| compound | theory | volume [Å³/atom] | experiment |
|---|---|---|---|
| rocksalt PbTe | PBEsol | 33.3 | volume = 33.60 Å³/atom (diffraction) |